Task: estimate the PET-OMat-S (machine-learned potential) result for δ-TiN (-1% [001] uniaxial strain).
Answer: volume 10 Å³ per atom
In experiments on unstrained TiN (Fm-3m), the volume is 9.51 Å³/atom (diffraction).

Q: What does DFT-PBEsol give for SnSiO4 (space group No. 31)?
A: The volume is 10 Å³ per atom.

Task: estimate the DFT-PBE result for InAl2As3 (space group P3m1).
Answer: volume 26 Å³ per atom

Task: estimate the GFN1-xTB (tight binding) result for GeSi13 (space group No. 160).
Answer: volume 22 Å³ per atom

Q: What does DFT-r2SCAN give for hexagonal CdTe (initially wurtzite)?
A: The volume is 35 Å³ per atom.
Measurements on CdTe (F-43m) find a volume of 34.01 Å³/atom (diffraction).

Task: estimate the DFT-PBE result for Ho4Co13B4 (space group No. 65).
Answer: volume 13 Å³ per atom

Q: What does PET-OMat-S (machine-learned potential) give for Si-I?
A: The volume is 20 Å³ per atom.
As measured, it has a volume of 20.02 Å³/atom (diffraction).

Q: What does PBE+D3(BJ) give for CdHgSe2 (space group No. 160) ((0001) biaxial strain, ε = -3%)?
A: The volume is 28 Å³ per atom.

Task: estimate the PET-OMat-S+D3(BJ) (machine-learned potential) result for chalcopyrite LiInSe2 (space group I-42d).
Answer: volume 26 Å³ per atom

Task: estimate the PET-OMat-S (machine-learned potential) result for Hg2AsF (space group No. 166) (pressurized to 10 GPa) (remark: doubtful: it relaxed to a cell whose proportions differ from the given one's by over 8%).
Answer: volume 17 Å³ per atom

Q: What does DFT-PBEsol give for Ga2AlSbAs2 (space group P3m1)?
A: The volume is 25 Å³ per atom.

Q: What does AM05 give for Hg2Cd3S2Se3 (space group No. 160)?
A: The volume is 28 Å³ per atom.

Task: estimate the DFT-PBEsol result for Ag3SbAs2Cl2 (space group No. 42) (pressurized to 3 GPa).
Answer: volume 20 Å³ per atom

Task: estimate the DFT-PBE result for FeCo2Ni4 (space group No. 166).
Answer: volume 11 Å³ per atom

Task: estimate the MACE-MPA-0 (machine-learned potential) result for alpha-LiH2N (space group I-4).
Answer: volume 8 Å³ per atom
As measured, it has a volume of 8.15 Å³/atom (diffraction).

Task: estimate the PET-OMAD-S (machine-learned potential) result for CoNi2Si6 (space group I4/mmm) (-1% uniaxial strain along [100]).
Answer: volume 13 Å³ per atom

Task: estimate the DFT-r2SCAN result for K2TaNbO6 (space group P4/mmm) (+2.4% uniaxial strain along [001]).
Answer: volume 13 Å³ per atom

Q: What does DFT-r2SCAN give for TiMoVN3 (space group Imm2) (at 9 GPa)?
A: The volume is 9 Å³ per atom.

Task: estimate the DFT-PBE result for V4Al13Ge4 (space group No. 216).
Answer: volume 17 Å³ per atom

Q: What does DFT-PBEsol give for Pt4BC (space group No. 139)?
A: The volume is 13 Å³ per atom.

Task: estimate the GFN1-xTB (tight binding) result for HfSi5N8 (space group No. 82) (+0.8% [001] uniaxial strain).
Answer: volume 11 Å³ per atom

Task: estimate the DFT-PBE result for HfZrW2Cr2 (space group No. 44).
Answer: volume 17 Å³ per atom

Task: estimate the optB88-vdW result for HgZn3S3Se (space group No. 156).
Answer: volume 23 Å³ per atom

Task: estimate the PET-OMAD-S (machine-learned potential) result for Sc4InN5 (space group No. 166) (-0.5% [11-20] uniaxial strain).
Answer: volume 11 Å³ per atom